Simulation summary

formula; space group; theory; remark; volume [Å³ per atom]; experiment
intermetallic ZrMnZn2Cu2; #44; r2SCAN meta-GGA; -; 14.4; -
ThAsS; #129; MACE-MPA-0 (machine-learned potential); -; 22.4; -
Ti6N (titanium nitride); #162; BEEF-vdW; -; 15.4; -
intermetallic Sr3Sn5; #63; DFT (PBEsol); -; 30.3; volume = 30.90 Å³/atom (diffraction)
Sn2SiGe; P63mc; MACE-MPA-0 (machine-learned potential); -; 28.0; -
PdTl6; P4/mmm; vdW-DF3-opt2; -; 27.7; -
intermetallic Fe5Sn; #10; DFT (PBEsol); -; 12.4; -
intermetallic Sc2Rh4InAl; #123; DFT (PBEsol); -; 15.3; -
intermetallic Ru5Ir6Co; #71; DFT (PBEsol); -; 13.5; -
Hf2TaMoGe2 (hafnium tantalum molybdenum germanide); #26; r2SCAN meta-GGA; -; 17.5; -
IrCuB (iridium copper boride); #43; PET-MAD-S 1.6 (machine-learned potential); -; 11.7; volume = 11.74 Å³/atom (diffraction)
Hf3Ni2Ge4; C2/m; HSE06 hybrid DFT; -; 16.1; -
ditantalum boride; #140; PET-MAD-S 1.6 (machine-learned potential); -; 13.6; volume = 13.56 Å³/atom (diffraction)
intermetallic MnGa12; #204; DFT (PBEsol); -; 15.9; -
Ba4PdAu3; Pmm2; r2SCAN meta-GGA; -; 32.9; -
ordered ZrSe0.5S0.5; #7; r2SCAN+SOC; -; 19.0; -
BaSr5O6 (barium strontium oxide); #12; DFT (PBEsol); -; 17.5; -
RbGeH3; P21/m; r2SCAN meta-GGA; -; 18.9; -
AgCuGeSe3; #9; DFT (PBEsol); -; 22.9; -
La8Pt2Se2TeS3; #12; PET-MAD-S 1.6 (machine-learned potential); -; 28.0; -
ordered In0.6Ga0.4P; #8; SOGGA; -; 23.0; -
LuCuC (lutetium copper carbide); #131; r2SCAN+SOC; -; 14.7; -
intermetallic Ti2CoAl; #160; r2SCAN meta-GGA; doubtful; 15.0; -
Ti4SnN2O; #187; SevenNet-l3i5 (machine-learned potential); -; 12.5; -